| Formula | Space group | Case | Functional | Calculated E_g [eV] | measured |
|---|---|---|---|---|---|
| Pb2La2ZnW2O12 | R-3 | - | SCAN | 3.21 | - |
| La2MnZnAs2S2 | P-4m2 | - | DFT-r2SCAN | 0.37 | - |
| ordered Ba₀.₂₅Sr₀.₂₅Ca₀.₅ZnSi | C2/m, #12 | - | BEEF-vdW | 0.00 | - |
| wolframite NiWO₄ | - | 6 GPa | DFT-HSE06 | 3.22 | NiWO4 (wolframite, P2/c) at ambient pressure: band gap = 2.97 eV |
| Co₂PtGa₃ | P4/mmm, #123 | - | DFT (LDA) | 0.00 | - |
| InBiSe₂ | R3m, #160 | R3m configuration, 40% heteroatomic pairs | HISS+SOC | 0.24 | - |
| SiAsS3 | C2/m | - | rev-vdW-DF2 | 1.76 | - |
| ordered GaP₀.₅As₀.₅ | P3̄m1, #164 | - | TPSS | 0.00 | GaP0.5As0.5 (alloy, F-43m): band gap = 2.0 eV (300 K) |
| BaHfPb₂O₆ | F4̄3m, #216 | - | DD-RSH-CAM | 4.92 | - |
| anti-ReO3 Cu₃N | - | ε_biax = +1.6% in the (110) plane | TASK | 0.21 | unstrained Cu3N (Pm-3m): band gap = 1.75 eV |
| TaNi₄Al₅ | P4/mmm, #123 | ε_biax = +1% in the (001) plane | LAK | 0.00 | - |
| Pt₃NiTe₈ | R3̄m, #166 | - | r²SCAN+D3(BJ) | 0.00 | - |